LaTiAl2O6 (P4/mmm); SevenNet-l3i5 (machine-learned potential) (remark: without LO-TO splitting); top zone-centre optical mode 918 cm-1
Sr2BiTaO6 (Pmm2); DFT-PBE (remark: doubtful: it includes the strain energy of another functional's geometry); ΔHf -2.44 eV/atom
PtTe (R-3m); DFT (LDA); V/N 22.3 Å3/atom; vs experiment: volume 22.65 Å³/atom (diffraction)
GePb4C5 (R3m); DFT (LDA); V/N 17.6 Å3/atom
Ge3Si5 (Pmm2), (001) biaxial strain, ε = +3%; SevenNet-0 (machine-learned potential); frequency of the lowest Γ-point optical mode (negative values denote imaginary frequencies) 95.32 cm-1
anatase TiO2, (100) biaxial strain, ε = -1%; DFT-r2SCAN (remark: without LO-TO splitting); top zone-centre optical mode 650 cm-1; vs experiment: unstrained TiO2 (anatase, I41/amd): highest zone-centre phonon 639 cm⁻¹ (powder, Raman)
CuAu-ordered GaAlAs2 (P-4m2); DFT (LDA) (remark: without LO-TO splitting); top zone-centre optical mode 374 cm-1
CdO (Fm-3m); DFT-PBEsol (remark: doubtful); isotropic Poisson ratio (VRH) 0.354; longitudinal wave speed cL in a polycrystal 5.069 km/s
InGa2Sb3 (P3m1); DFT (LDA) (remark: doubtful); shear modulus (VRH average) 26.88 GPa; Hill-averaged Young's modulus 68.72 GPa; elastic stiffness constant C11 88.86 GPa; elastic stiffness constant C12 35.31 GPa; elastic stiffness constant C13 28.52 GPa; elastic stiffness constant C33 102.5 GPa
Ba2HfPbO6 (P4/mmm); HSEsol; calculated band-gap energy 1.37 eV
Ba2SnRuO6 (Fm-3m); DFT-PBEsol; V/N 13.4 Å3/atom
Cd3Mg3S5Se (P3m1); DFT-PBEsol; elastic Debye temperature θD 249.5 K